{"formula": "Sb8Te9", "sg": "No. 166", "case": "-1% [11-20] uniaxial strain", "xc": "revPBE+D3(BJ)", "volume [Å³/atom]": 31, "measured": "unstrained Sb8Te9 (R-3m): volume 31.85 Å³/atom (293 K, diffraction)"}
{"formula": "GeN2Zn", "sg": "No. 160", "xc": "PBE+D3", "volume [Å³/atom]": 12, "measured": "GeN2Zn (Pna21): volume 11.40 Å³/atom (diffraction)"}
{"formula": "KO13V8", "sg": "No. 1", "xc": "PBE+U", "volume [Å³/atom]": 12}
{"formula": "Co2NiPd", "sg": "No. 166", "xc": "EAM (force field)", "volume [Å³/atom]": 12}
{"formula": "L12 TiPd3", "sg": "Pm-3m", "xc": "DFT-PBE", "volume [Å³/atom]": 15, "measured": "volume 13.94 Å³/atom (diffraction)"}
{"formula": "AlAs2Ga6InSb6", "sg": "No. 44", "xc": "PET-OMat-S+D3(BJ) (machine-learned potential)", "volume [Å³/atom]": 28}
{"formula": "HgIn", "sg": "No. 166", "case": "(0001) biaxial strain, ε = -0.75%", "xc": "DFT-PBE", "volume [Å³/atom]": 27, "measured": "unstrained HgIn (R-3m): volume 24.34 Å³/atom (diffraction)"}
{"formula": "Bi2Te3", "sg": "No. 166", "xc": "PBEsol+D3(BJ)", "volume [Å³/atom]": 32, "measured": "volume 33.87 Å³/atom (diffraction)"}
{"formula": "AuCd2CuPb2", "sg": "No. 22", "case": "-3% [001] uniaxial strain", "xc": "PET-OMAD-S (machine-learned potential)", "volume [Å³/atom]": 22}
{"formula": "Hg4PTe2Br", "sg": "Pmm2", "xc": "PET-MAD-S 1.6 (machine-learned potential)", "volume [Å³/atom]": 33}
{"formula": "AgSb3Zr5", "sg": "No. 193", "case": "-0.8% [11-20] uniaxial strain", "xc": "PET-OMat-S (machine-learned potential)", "volume [Å³/atom]": 21}
{"formula": "C2NbTa", "sg": "No. 187", "case": "(11-20) biaxial strain, ε = +2.4%", "xc": "DFT-PBE", "volume [Å³/atom]": 12}
{"formula": "Cu3Ni3Sn2", "sg": "No. 160", "case": "at 4.5 GPa", "xc": "DFT-PBEsol", "volume [Å³/atom]": 13}
{"formula": "In4PAsSb2", "sg": "P3m1", "xc": "rSCAN", "volume [Å³/atom]": 31}
{"formula": "cubic BaO3Ti", "sg": "No. 221", "case": "+3% [111] uniaxial strain", "xc": "DFT-PBEsol", "volume [Å³/atom]": 13, "measured": "unstrained BaO3Ti (Pm-3m): volume 12.87 Å³/atom (diffraction)"}
{"formula": "FeMgO2", "sg": "No. 123", "xc": "DFT-PBEsol", "volume [Å³/atom]": 10}
{"formula": "cubic CdS", "sg": "No. 216", "case": "+2% [111] uniaxial strain", "xc": "PBE+D3(BJ)", "volume [Å³/atom]": 25, "measured": "unstrained CdS (F-43m): volume 24.81 Å³/atom (diffraction)"}
{"formula": "alpha-quartz O2Si", "sg": "No. 152", "xc": "DFT-PBEsol", "volume [Å³/atom]": 13, "measured": "volume 12.54 Å³/atom (diffraction)"}
{"formula": "Hg5S3Se2", "sg": "No. 160", "xc": "PET-MAD-S 1.6 (machine-learned potential)", "volume [Å³/atom]": 28}
{"formula": "HfN4Ti3", "sg": "No. 123", "case": "(001) biaxial strain, ε = +0.5%", "xc": "SevenNet-0 (machine-learned potential)", "volume [Å³/atom]": 10}
{"formula": "tetragonal perovskite O3SnSr", "case": "at 2.5 GPa", "xc": "rigid-ion Morse (force field)", "volume [Å³/atom]": 13, "measured": "O3SnSr (Pnma) at ambient pressure: volume 13.13 Å³/atom (diffraction)"}
{"formula": "Ta2NbPS10", "sg": "Pmm2", "case": "at 1.5 GPa", "xc": "DFT (LDA)", "remark": "doubtful: the cells may differ in a second way, such as a distortion that only some of them made, so their differences needn't come from the stated change", "volume [Å³/atom]": 20}
{"formula": "BaCr2HfO7", "sg": "No. 74", "xc": "DFT-PBEsol", "volume [Å³/atom]": 12}
{"formula": "Sn3Ge3Si2", "sg": "P3m1", "case": "+0.5% biaxial strain in the (11-20) plane", "xc": "DFT-PBEsol", "volume [Å³/atom]": 26}
{"formula": "F6K5Li", "sg": "No. 164", "xc": "SevenNet-0 (machine-learned potential)", "volume [Å³/atom]": 18}
{"formula": "Al2As3Ga2P", "sg": "No. 6", "xc": "DFT-PBEsol", "volume [Å³/atom]": 22}
{"formula": "O3W", "sg": "No. 63", "case": "(010) biaxial strain, ε = +2.4%", "xc": "PET-OMAD-S (machine-learned potential)", "volume [Å³/atom]": 14, "measured": "unstrained O3W (P21/c): volume 13.24 Å³/atom (diffraction)"}
{"formula": "GaIn3SSe3", "sg": "No. 156", "case": "(0001) biaxial strain, ε = +2%", "xc": "PET-MAD-S 1.6+D3(BJ) (machine-learned potential)", "volume [Å³/atom]": 28}
{"formula": "CsRbSn2Cl6", "sg": "P4/mmm", "case": "at 1 GPa", "xc": "SevenNet-0+D3(BJ) (machine-learned potential)", "volume [Å³/atom]": 33}
{"formula": "CoPdRuSi6", "sg": "No. 44", "xc": "DFT-PBE", "volume [Å³/atom]": 14}
{"formula": "IrS2", "sg": "No. 194", "xc": "PBE+D3(BJ)", "volume [Å³/atom]": 17, "measured": "IrS2 (Pnma): volume 16.54 Å³/atom (diffraction)"}
{"formula": "D022 Al3Ta", "sg": "No. 139", "xc": "DFT-PBEsol", "volume [Å³/atom]": 16, "measured": "volume 15.75 Å³/atom (293 K, diffraction)"}